Computed values

Q: What does SCAN give for MgCdZn2Si2O8 in C2 (-0.5% biaxial strain in the (010) plane)?
A: The theoretical smallest direct gap is 3.228 eV.

Q: What does GGA-PBEsol give for SrPbHf2Se6 in Amm2, no. 38?
A: The theoretical smallest direct gap is 0.501 eV.

Q: What does PBE+D3(BJ) give for CaF2 in Fm-3m, no. 225 ((001) plane strained biaxially by -3%)?
A: The theoretical smallest direct gap is 7.623 eV.
Experimentally, unstrained CaF2 (Fm-3m) has a smallest direct gap of 12.1 eV (far-UV reflectance).

Q: What does HSE06@PBE give for Na2H8AsPO10 in Pm, no. 6 (at 3 gigapascals)?
A: The theoretical smallest direct gap is 6.646 eV.

Task: estimate the GGA-PBEsol result for Mg5ZnSe6 in C2/m, no. 12.
Answer: theoretical smallest direct gap 1.283 eV

Task: estimate the GGA-PBEsol result for Ba2SbTaO6 in Fm-3m, no. 225.
Answer: theoretical smallest direct gap 1.597 eV

Q: What does r²SCANh give for Ge4ScBi3Te10 in Pm, no. 6 (biaxially strained by +1.5% in the (001) plane, cell otherwise fixed) (remark: doubtful: the step to a band edge, which was taken from another method's bands, may not hold here)?
A: The theoretical smallest direct gap is 1.097 eV.

Task: estimate the B3LYP result for ScBiAl2O6 in R3, no. 146 (under uniaxial strain of +1.6% in the [1-100] direction).
Answer: theoretical smallest direct gap 4.692 eV

Task: estimate the HSE06@PBE result for CdS in P63mc.
Answer: theoretical smallest direct gap 1.918 eV
Measurements on CdS (sphalerite, F-43m) find a band gap of 2.42 eV (298 K).

Q: What does r²SCAN give for Cs2RbInF6 in Fm-3m, no. 225?
A: The theoretical smallest direct gap is 6.595 eV.

Q: What does LDA give for Ga3AlP3Sb in Pmm2, no. 25?
A: The theoretical smallest direct gap is 0.719 eV.

Q: What does GW (G₀W₀@PBE) give for rock-salt RbI in Fm-3m (at 4.5 GPa)?
A: The theoretical smallest direct gap is 6.319 eV.
Experiment gives RbI (rocksalt, Fm-3m) at ambient pressure a band gap of 6.1 eV.